DFT results

We ran r2SCAN meta-GGA on the (01-1) surface of ErMoO4Br (space group P-1) and found that its surface energy is 0.46 J/m².

When Sc<sub>2</sub>Mg<sub>2</sub>Zn (space group I4/mmm) is calculated with r2SCAN+rVV10, the volume is 21.1 Å³ per atom.

We ran r2SCAN meta-GGA on Sr3As4O12 (space group Im-3m) and found that its density is 5.65 g/cm³, its energy above competing phases is 333 meV/atom, its cohesive energy is 4.50 eV/atom and its states at Fermi level is 0.07 per eV per atom.

When the Ba<sub>2</sub>Bi (110) surface (space group I4/mmm) is calculated with r2SCAN+rVV10 (remark: perhaps lowered by a distortion), the surface energy is 0.45 J/m².

When CaIr<sub>2</sub>Si<sub>2</sub> (space group I4/mmm) is calculated with r2SCAN meta-GGA, the bulk modulus is 152 GPa.

When calcium metagermanate (space group R-3) is calculated with HSE06 hybrid DFT, the lattice thermal conductivity in its best direction at 300 K by the Boltzmann equation in HSE06 is 10.90 W/(m K).

We ran r2SCAN+U+rVV10 on Cu(IO3)2 (space group P21) and found that its volume is 14.1 Å³ per atom.

When AgV<sub>2</sub>O<sub>6</sub> (space group P-1) is calculated with r2SCAN+U (remark: without scattering by spins), the lattice thermal conductivity along a at 300 K by the Boltzmann equation in r2SCAN+U is 7.30 W/(m K), the lattice thermal conductivity along b at 300 K by the Boltzmann equation in r2SCAN+U is 5.65 W/(m K), the lattice thermal conductivity along c at 300 K by the Boltzmann equation in r2SCAN+U is 5.18 W/(m K), the lattice thermal conductivity in its best direction at 300 K by the Boltzmann equation in r2SCAN+U is 7.44 W/(m K) and the mean lattice thermal conductivity with one isotope of each element at 300 K by the Boltzmann equation in r2SCAN+U is 5.67 W/(m K).

We ran r2SCAN meta-GGA on MgV<sub>4</sub>S<sub>8</sub> (space group F-43m) and found that its volume is 18.5 Å³ per atom.

When Fe<sub>7</sub>Co (space group P4/mmm) is calculated with r2SCAN+rVV10, the net magnetic moment is 2.52 μB per atom.

We ran r2SCAN meta-GGA on Ti<sub>5</sub>Mo<sub>3</sub> (space group R-3m) and found that its ratio of the second-greatest to the greatest of the three principal plasma energies is 0.65, its share of sunlight that a flat surface absorbs is 38 %, its transmittance of daylight through a film 200 nm thick is 0.00 %, its plasmonic quality −ε1/ε2 at 555 nm is 0.00, its reflectance at 555 nm is 54 % and its contrast of the reflectance between polarisations at 555 nm is 2 points.

We ran r2SCAN+rVV10 on the InSbS<sub>3</sub> (010) surface (space group Cmc2<sub>1</sub>) and found that its surface energy is 0.13 J/m².

When Nb<sub>2</sub>CuSi<sub>2</sub> (space group P4/mbm) is calculated with r2SCAN meta-GGA, the lowest optical vibration at Γ is -4 cm⁻¹ and the highest vibration at Γ, without the longitudinal shift is 506 cm⁻¹.

We ran r2SCAN+rVV10 on Hg<sub>2</sub>Sn<sub>2</sub>Sb<sub>3</sub>As (space group C2) and found that its density is 6.85 g/cm³, its energy above competing phases is 55 meV/atom, its cohesive energy is 2.46 eV/atom and its states at Fermi level is 0.02 per eV per atom.

We ran HSE06 hybrid DFT on Li<sub>2</sub>ZnSiTe<sub>4</sub> (space group I-42m) (carriers: electrons) and found that its electron mass in HSE06, in the lightest direction is 0.28 mₑ, its electron mass in HSE06, in the heaviest direction is 0.33 mₑ, its assured density-of-states mass of the electrons in HSE06 is 0.41 mₑ, its complexity factor of the electrons in HSE06 is 2.1, its assured complexity factor of the electrons in HSE06 is 1.9 and its least vertical distance from the electrons' band to the next, near its edge, in HSE06 is 0.80 eV.

When BaPd2Sn (space group Pmmn) is calculated with r2SCAN meta-GGA, the width of the hyperbolic range of photon energy is 1.37 eV, the chroma C* is 17, the lightness L* is 78.1, the redness a* is 0.00, the yellowness b* is 17 and the least plasma energy over polarisations is 0.90 eV.

When the Fe<sub>4</sub>Pd<sub>5</sub> (100) surface (space group I4/mmm) is calculated with r2SCAN meta-GGA, the surface energy is 1.85 J/m².

We ran r2SCAN meta-GGA on the Ta<sub>5</sub>N<sub>6</sub> (0001) surface (space group P6<sub>3</sub>/mcm) and found that its work function is 3.80 eV.

In the lab, YCu3Mn4O12 (Im-3) shows a volume of 9.63 Å³/atom (diffraction). When quadruple perovskite YCu<sub>3</sub>Mn<sub>4</sub>O<sub>12</sub> is calculated with r2SCAN+U, the volume is 9.6 Å³ per atom.

When the NiPdSi<sub>2</sub> (011) surface (space group P2<sub>1</sub>/m) (non-spin-polarized) is calculated with r2SCAN meta-GGA, the surface energy is 1.42 J/m².

When the Hf<sub>3</sub>TaN<sub>2</sub> (011) surface (space group Cmcm) is calculated with r2SCAN meta-GGA, the work function is 4.11 eV.

We ran HSE06 with independent particles, at long wavelengths on cesium lithium chromate (space group P2<sub>1</sub>/c) and found that its long-wave birefringence by independent particles on HSE06's bands is 0.015 and its long-wave refractive index by independent particles on HSE06's bands is 1.82.

When K<sub>6</sub>CdTe<sub>4</sub> (space group P6<sub>3</sub>mc) is calculated with r2SCAN+rVV10, the formation energy is -1.15 eV per atom.

When Rb2As3 (space group Fmmm) is calculated with HSE06 hybrid DFT, the electronic permittivity is 4.90, the lowest optical vibration at Γ is 20 cm⁻¹ and the highest vibration at Γ, with the longitudinal shift is 295 cm⁻¹.

When AuScO<sub>2</sub> (space group P6<sub>3</sub>/mmc) is calculated with r2SCAN meta-GGA, the formation energy is -2.43 eV per atom.

We ran HSE06 hybrid DFT on RaSb2O6 (space group Cmcm) and found that its calculated band gap is 3.15 eV.

When the (0001) surface of NaIn5S8 (space group R-3m) is calculated with r2SCAN+rVV10, the surface energy is 0.40 J/m².

When Sr<sub>2</sub>Ag<sub>3</sub> (space group Cmcm) is calculated with r2SCAN meta-GGA, the net magnetic moment is 0.00 μB per atom.

When double perovskite neodymium magnesium titanate is calculated with r2SCAN meta-GGA, the volume is 11.9 Å³ per atom.

When cubic SrTiO3 (space group Pm-3m) is calculated with r2SCAN+U with the gap of HSE06, the shortest wavelength at which a waveguide's dispersion is anomalous is 704 nm.

We ran r2SCAN meta-GGA on Zr<sub>3</sub>SnO<sub>8</sub> (space group P-43m) and found that its static dielectric constant is 35.3.

We ran HSEsol on Mg<sub>4</sub>Mo<sub>2</sub>O<sub>9</sub> (space group C2/c) (remark: the magnetic order is undecided) and found that its net magnetic moment is 0.13 μB per atom.